DFT results

cubic TiGeO4 (space group F-43m, No. 216) / GGA-PBE / average volume per atom: 23.1 A^3/atom
tetragonal magnesium metagermanate (space group P4mm, No. 99) / vdW-DF / effective mass of electrons: 0.24 m_0
MgZnCl4 (space group P-4m2) / LAK / effective mass of electrons: 0.44 m_0
rhombohedral CSi4 (space group R-3m, No. 166) / DFT-LDA / electronic density of states near the Fermi level (within about 0.2 eV): 0.153 states/eV per atom
cubic VMn (space group Pm-3m, No. 221) / r²SCAN / average volume per atom: 11.6 A^3/atom [observed: volume 12.19 Å³/atom (diffraction)]
SnReSe4 (space group P2/m) / r²SCAN / electronic density of states near the Fermi level (within about 0.2 eV): 0.419 states/eV per atom / degree of spin polarisation around E_F: 18.52 % / maximum local spin moment: 1.476 Bohr magnetons
trigonal GaAlN2 (space group P3m1, No. 156), biaxially strained by +2.25% in the (0001) plane / HSE06@PBE / theoretical smallest valence-to-conduction band gap at the same k-point: 3.661 eV
tetragonal zirconium oxide (space group P4_2/nmc, No. 137), biaxially strained by -3% in the (001) plane / PET-MAD-S 1.6 (machine-learned potential) / energy difference ΔE with respect to the unstrained lattice: 37.15 meV/atom / mean in-plane normal stress in the tension-positive convention: -18.31 GPa
monoclinic PdNiGeSi (space group Pm, No. 6), +2.4% axial strain in the [100] direction / r²SCAN / electronic density of states near the Fermi level (within about 0.2 eV): 0.289 states/eV per atom
cubic ruthenium tetraoxide / r²SCAN+rVV10 / average volume per atom: 14.1 A^3/atom
tetragonal ReMoO6 (space group P4/mbm, No. 127) / revTPSS / electronic density of states near the Fermi level (within about 0.4 eV): 0.155 states/eV per atom
hexagonal YNiAl (space group P-62m, No. 189) / GGA-PBEsol / electronic density of states near the Fermi level (within about 0.2 eV): 0.791 states/eV per atom